Calculated properties

We ran DFT-PBEsol on 2H-SiC (P6_3mc, hexagonal) ((0001) biaxial strain, ε = -0.75%) and found that its mean atomic volume is 10 Å^3/atom. Measurements on unstrained SiC (P63mc) find a volume of 10.34 Å³/atom (diffraction). We ran DFT-r2SCAN on BiAlO3 (R3m, rhombohedral) and found that its theoretical energy band gap is 3.1 eV. We ran DFT-PBE on Zn2CdSe3 (Cmc2_1, orthorhombic) and found that its electron effective mass is 0.08 m_0. We ran DFT (LDA) on Li2TaNbO6 (P4/m, tetragonal) and found that its electron effective mass is 0.44 m_0. When Ba2AgSb (Fm-3m, cubic) ((001) biaxial strain, ε = -1.5%) is calculated with DFT-PBEsol, the theoretical energy band gap is 0.0 eV. We ran DFT-PBEsol on RuCu (P-6m2) and found that its calculated density is 10.82 g/cm3, its mean nearest-neighbour (NN) spacing is 2.607 Å, its cell length a is 2.607 Å, its unit-cell parameter c is 4.291 Å and its avg. NN distance at the Cu site (12 neighbors) is 2.614 Å. We ran DFT-r2SCAN on SnSi2CGe2 (P3m1, trigonal) (10 GPa) and found that its volume change is -9.096 %. When PtCoNi2B2 (Fmm2) is calculated with rVV10, the theoretical energy band gap is 0.0 eV. When Sn6C5Ge (P31m, trigonal) is calculated with DFT (LDA), the mean atomic volume is 18 Å^3/atom. When TaAsCl (P6_3mc, hexagonal) is calculated with PET-OMat-S (machine-learned potential) (remark: doubtful: it includes the strain energy of another functional's geometry), the energy per atom referenced to the P-6m2-ordered phase with 33% unlike pairs is -82.50 meV per atom. We ran DFT-PBEsol on HfZr2TiO8 (Cm, monoclinic) (-3.6% strain applied along the [100] axis) and found that its mean atomic volume is 13 Å^3/atom. We ran DFT (LDA) on BaSrHf2O6 (P4/mmm, tetragonal) and found that its electron effective mass is 0.47 m_0. We ran DFT-PBE on SrCaW2O8 (I-4, tetragonal) (15 GPa) and found that its theoretical energy band gap is 4.2 eV. We ran DFT-PBE on CuSbOS (R3m, rhombohedral) and found that its c33 is 75.07 GPa, its c44 is 18.16 GPa, its isotropic Poisson ratio (VRH) is 0.368, its longitudinal sound velocity vl (polycrystalline) is 4.230 km s⁻¹, its transverse sound velocity vt of the polycrystalline aggregate is 1.933 km s⁻¹ and its Debye temperature derived from elastic moduli is 248.8 K. When SnS2 (I-42d, tetragonal) is calculated with revTPSS (remark: doubtful: it relaxed to a cell whose proportions differ from the given one's by over 8%), the mean atomic volume is 29 Å^3/atom. When CSi9 (I-4, tetragonal) (under +1.5% shear between [100] and [001]) is calculated with HSE03, the theoretical direct gap Eg,dir is 1.541 eV.